Simulation summary

C22H2F10O2Se3 [P-1] by rVV10 -> lowest optical-branch frequency at the BZ center (negative for an imaginary mode) 21.62 cm-1
Hf3MoCo2Ge3 [Amm2] by HSE06 -> calculated bandgap energy 0.00 eV
PtNi4 [I4/mmm] by HSE12s -> DOS near EF (about ±0.2 eV) 0.392 states/eV per atom, spin polarization near the Fermi level -46.84 %, maximum local spin moment 1.291 μ_B
HfPdSb [P-62m], under biaxial strain of +1% in the (0001) plane by LDA -> atomic volume 18.7 Å³ per atom
LaY5As6 [C2/m] by PBEsol -> atomic volume 24.6 Å³ per atom
HfIrIn5 [P4/mmm] by r²SCAN -> C33 142.9 GPa, C44 28.07 GPa, Poisson's ratio (Voigt–Reuss–Hill average) 0.353, longitudinal sound velocity vl (polycrystalline) 3.692 km/s, transverse wave speed cT in a polycrystalline solid 1.760 km/s, θD from elastic constants 211.3 K
CaGdIrPt [Amm2] by HSE06 -> calculated bandgap energy 0.00 eV
CdSnSSe [Pmm2], at 2 GPa by optB86b-vdW -> DOS near EF (about ±0.2 eV) 0.267 states/eV per atom
RuFeP4 [P2/m], under biaxial strain of +1% in the (001) plane by HSE06 -> calculated lowest direct band-gap energy E_dir 1.625 eV, harmonic mean of the directional hole effective masses 0.358 mₑ, ΔE vs. the undeformed cell 4.003 meV per atom, mean in-plane normal stress in the tension-positive convention 4.934 GPa
NiAgIr6 [P4/mmm] by HSE12s (remark: doubtful: the run may have ended in a false, metastable or unconverged electronic or spin state) -> magnetic moment 0.74 μB/atom
TiW2Ga3 [Cmmm] by HSE06 -> atomic volume 15.3 Å³ per atom
alpha-strontium aluminate by RS-DDH -> calculated bandgap energy 7.51 eV; vs lab value: optical gap = 6.5 eV (onset of fundamental absorption in VUV spectra)
C28H24N2O4S4 [P-1], at 1 GPa by r2SCAN+D4 -> electron band mass 1.85 mₑ
BaYNaTe3 [Cmcm] by BLYP -> formation energy from the elements -1.54 eV per atom
Fe3PtNi4 [Pmmm] by PBEsol -> formation energy from the elements -0.05 eV per atom
kawazulite (Bi2Te2Se), +3% strain applied along the [11-20] axis by HSE06+D3 -> unit-cell edge length c 30.25 angstrom, density ρ 7.602 g cm⁻³, average nearest-neighbour interatomic distance 3.039 angstrom, minimum first-shell coordination distance d_min of Se 3.083 angstrom, maximum first-shell bond length around selenium 3.106 angstrom, average Poisson strain -1.038 %; vs lab value: unstrained Bi2Te2Se (kawazulite, R-3m): density = 8.08 g/cm³ (calculated from X-ray cell); unstrained Bi2Te2Se (tetradymite type, R-3m): c = 29.774 Å